Simulation summary

(100) FeB-type YPt surface, 10.4 Å film
functional: DFT (PBEsol)
density of states within about 0.2 eV of the Fermi level: 0.660 states/eV per atom

(110) TiPdZn$_{2}$ surface [P4/mmm], 6.4 Å film
functional: DFT (PBE)
work function: 4.4 eV

(001) MnAu$_{2}$ surface [I4/mmm], 17.4 Å film
functional: PET-OMat-S (machine-learned potential)
surface energy: 1.2 J/m2

TlBiSe$_{2}$ [R$\bar{3}$m], neutral missing Se atom, 28-atom cell, from the pure elements
functional: PET-OMat-S (machine-learned potential)
formation energy: 1.9 eV

BaEuO2 [P4/mmm]
functional: PBE+D4+U
remark: doubtful: it includes the strain energy of another functional's geometry
energy of mixing from EuO and BaO in the Fm-3m structure: 70.00 meV/atom

FeNi3O4 [Pm-3m]
functional: DFT (PBE)
remark: not the ground state
largest spin moment on one atom: 3.816 μB
energy of mixing from FeO and NiO in the Fm-3m structure: 4.672 meV/atom

(11$\bar{2}$0) Sn$_{2}$GeSTe$_{2}$ surface [P3m1], 8.4 Å film
functional: DFT (PBE)
electron affinity: 3.9 eV

NbWSe4 [Cm]
functional: PBE+D3(BJ)
mean spacing of the layers: 6.221 Å

Ge2SeS, sheet
functional: DFT (PBE)
electron affinity: 3.4 eV

(100) WGeSi surface [I4mm], 4.9 Å film
functional: PET-OMAD-S (machine-learned potential)
surface energy: 2.3 J/m2

(11$\bar{2}$0) La$_{2}$Al$_{2}$I surface [P6$_{3}$/mmc], 8.7 Å film
functional: DFT (PBEsol)
work function: 3.4 eV

Cu$_{2}$GeSe$_{3}$ [Cc]
functional: SCAN
remark: doubtful: the gap is so narrow that the bands may be crossed or inverted
computed smallest direct gap: 0.107 eV
measured: band gap = 0.81 eV (300 K, optical absorption edge)

Nb2CSn MAX phase [P63/mmc]
functional: DFT (PBEsol)
density of states within about 0.4 eV of the Fermi level: 0.491 states/eV per atom

BaPb$_{2}$Ti$_{3}$O$_{9}$ [P3m1]
functional: DFT (PBE)
hole mass (harmonic mean over directions): 1.712 m_e
highest zone-centre vibration of the computed cell: 766.2 cm⁻¹

LaYAl2O6 [R32], neutral O vacancy (6-fold site), 40-atom cell, from the pure elements
functional: MACE-MPA-0+D3(BJ) (machine-learned potential)
formation energy: 6.5 eV

ZnTe
functional: PET-MAD-S 1.6 (machine-learned potential)
volume: 29 Å³/atom
measured: volume = 28.22 Å³/atom (diffraction)